r²SCAN predicts that CsK5As2 (space group P3m1) has a crystal density of 2.533 g/cm³, a mean nearest-neighbour distance of 3.423 Å, a unit-cell edge length a of 5.838 Å, a lattice parameter c of 10.62 Å and an average nearest-neighbor distance at the 11-coordinate As site of 3.641 Å.
SevenNet-0 (machine-learned potential) gives MgRhF6 (space group P-3) a V/N of 13.8 A^3/atom.
r²SCAN gives Ti<sub>5</sub>ZnGa<sub>2</sub> (space group I4/mmm, #139) a V/N of 15.8 A^3/atom.
GGA-PBEsol gives Mg5RhCu (space group P4/mmm) (on the lattice of Mg5RhAg) an elastic stiffness constant C<sub>33</sub> of 64.26 GPa, an elastic stiffness constant C<sub>44</sub> of 34.05 GPa, a Hill-averaged Poisson ratio of 0.287, a longitudinal sound speed in the polycrystalline material of 4.915 km s⁻¹, an isotropic aggregate V<sub>S</sub> of 2.685 km s⁻¹ and an elastic Debye temperature θ<sub>D</sub> of 331.6 K.
r²SCAN predicts that SrRu2O6 (space group P-31m) has a reflectance at 589 nm of 3.466 %, a refractive index n (λ = 589 nm) of 1.447, a k at 589 nm of 0.088, a refractive index n (λ = 193 nm) of 2.565 and a k at 193 nm of 1.174.
r²SCAN gives Pb<sub>5</sub>Sn<sub>2</sub>Te<sub>7</sub> (space group Immm, #71) (Immm chemical order, 29% hetero-pairs) a V/N of 34.2 A^3/atom.
BEEF-vdW predicts that Hg<sub>7</sub>S<sub>2</sub>Te<sub>5</sub> (space group R3m, #160) has a V/N of 35.3 A^3/atom.
r²SCAN+rVV10 predicts that Sn<sub>3</sub>Te<sub>4</sub> (space group R-3m, #166) ((0001) in-plane biaxial strain of +1.5%, no out-of-plane cell relaxation) has a mean density of states in a window of roughly ±0.2 eV centred on E<sub>F</sub> of 0.203 states/eV per atom, a strain energy per atom of 4.324 meV per atom and a mean in-plane normal stress in the tension-positive convention of 1.385 GPa.
HSE gives AlBiO<sub>3</sub> (space group P-3m1, #164) a calculated E<sub>g</sub> of 2.48 eV.
r²SCAN+rVV10 predicts that LiMgBN2 (space group I-4m2) has a formation energy per atom of -1.14 eV per atom.
r²SCAN predicts that Au<sub>6</sub>In<sub>2</sub>SnSb (space group Pmm2, #25) has a V/N of 22.2 A^3/atom.
MACE-MPA-0 (machine-learned potential) predicts that V5S2 (space group I4/mmm) (remark: doubtful: it includes the strain energy of another functional's geometry) has a formation energy per atom of -0.50 eV per atom.
HSE gives Zn4O3S (space group I-42m) a V/N of 13.7 A^3/atom.
MACE-MPA-0 (machine-learned potential) predicts that NbV4Rh5 (space group P4/mmm) (+2.4% uniaxial strain along [100], other dimensions held) has a strain energy per atom of 8.720 meV per atom and a uniaxial stress (tension positive) of 7.844 GPa.
GGA-PBEsol predicts that lithium hexafluorohafnate (space group P-31m, #162) (at a pressure of 9 GPa) has a lowest ω<sub>opt</sub>(Γ) (< 0 if imaginary) of 134.5 cm-1, an average high-frequency dielectric constant of 2.428, a long-wavelength index of refraction (isotropic average) of 1.558 and a refractive index difference n<sub>e</sub> − n<sub>o</sub> of 0.002.
PET-OMat-S (machine-learned potential) gives Mn2SeTe (space group Pmmn) (+2% biaxial strain in the (001) plane) (remark: not the ground state) a strain energy per atom of 4.279 meV per atom and a mean in-plane normal stress in the tension-positive convention of 1.554 GPa.
GGA-PBEsol predicts that Y<sub>3</sub>Co<sub>7</sub>Ni<sub>2</sub> (space group R-3m, #166) has a formation energy per atom of -0.21 eV per atom.
GGA-PBEsol predicts that LaNiO<sub>6</sub>Cl (space group P312, #149) (remark: not the ground state) has a shear modulus (VRH average) of 52.14 GPa, a modulus of elasticity (Hill average) of 139.7 GPa, an elastic stiffness constant C<sub>11</sub> of 245.1 GPa, an elastic stiffness constant C<sub>12</sub> of 134.9 GPa, an elastic stiffness constant C<sub>13</sub> of 92.38 GPa and an elastic stiffness constant C<sub>33</sub> of 199.9 GPa.
HSE gives Sn<sub>4</sub>C<sub>3</sub>O (space group R-3m, #166) a mean density of states in a window of roughly ±0.2 eV centred on E<sub>F</sub> of 0.185 states/eV per atom.
WC gives CrInF<sub>6</sub> (space group R-3, #148) a lowest ω<sub>opt</sub>(Γ) (< 0 if imaginary) of 122.5 cm-1.
HSE06+D3 predicts that osmium tetrachloride (space group Cmmm, #65) has a calculated E<sub>g</sub> of 2.09 eV.
vdW-DF3-opt1 gives Ca2Mg2SiGe (space group Pmc21) (remark: doubtful: it includes the strain energy of another functional's geometry) a formation energy per atom of -0.57 eV per atom.
r²SCAN+SOC predicts that MgY2 (space group I4/mmm) (+2.25% biaxial strain in the (100) plane, other dimensions held) has a mean density of states in a window of roughly ±0.2 eV centred on E<sub>F</sub> of 1.354 states/eV per atom, an average band velocity magnitude at E<sub>F</sub> of 2.196 10⁵ m/s, a strain energy per atom of 8.392 meV per atom and a mean in-plane normal stress in the tension-positive convention of 1.888 GPa.
PBEsol+SOC predicts that L12 PtNi<sub>3</sub> has a calculated E<sub>g</sub> of 0.00 eV.
LDA predicts that In<sub>2</sub>AlTeSe<sub>2</sub> (space group Cm, #8) (biaxially strained by -2% in the (001) plane) has a calculated E<sub>g</sub> of 1.08 eV.
GGA-PBEsol predicts that Ba2WO5 (space group Pnma) has a calculated smallest valence-to-conduction band gap at the same k-point of 2.881 eV. Experiment gives it a band gap of 3.9 eV (powder, UV-vis diffuse reflectance).
r²SCAN+D3(BJ) predicts that bismuth selenoiodide (space group P2<sub>1</sub>/m, #11) has a unit-cell edge length a of 6.804 Å, a b-axis lattice constant of 4.226 Å, a lattice parameter c of 7.527 Å, a crystal density of 6.372 g/cm³, a mean nearest-neighbour distance of 2.953 Å and a ∠(a, c) of the conventional cell of 92.46 deg. Experimentally, BiSeI (Pnma) has a density of 7.16 g/cm³ (298 K, X-ray).
GGA-PBEsol predicts that Zn4ScGaO7 (space group P63/mmc) (remark: without LO-TO splitting) has a highest phonon wavenumber at q = 0 (without LO–TO splitting) of 648 cm-1.
HISS+SOC gives HfSnS<sub>4</sub> (space group P-3m1, #164) (remark: doubtful) a hole eff. mass (directional harmonic avg.) of 2.804 mₑ.
BEEF-vdW predicts that SrCaPd<sub>2</sub>CuGe<sub>3</sub> (space group P1, #1) has a mean density of states in a window of roughly ±0.4 eV centred on E<sub>F</sub> of 0.541 states/eV per atom.
PET-OMat-S (machine-learned potential) predicts that Hf<sub>2</sub>Ir<sub>2</sub>Co<sub>2</sub>InSi (space group P-4m2, #115) has an elastic stiffness constant C<sub>44</sub> of 29.65 GPa, a Hill-averaged Poisson ratio of 0.389, a longitudinal sound speed in the polycrystalline material of 4.085 km s⁻¹, an isotropic aggregate V<sub>S</sub> of 1.741 km s⁻¹ and an elastic Debye temperature θ<sub>D</sub> of 233.3 K.
r²SCAN+rVV10 gives Ca<sub>2</sub>CrP<sub>3</sub> (space group P-1, #2) (biaxially strained by -3% in the (001) plane) a mean density of states in a window of roughly ±0.4 eV centred on E<sub>F</sub> of 0.409 states/eV per atom, a strain energy per atom of 10.15 meV per atom and a mean in-plane normal stress in the tension-positive convention of -2.768 GPa.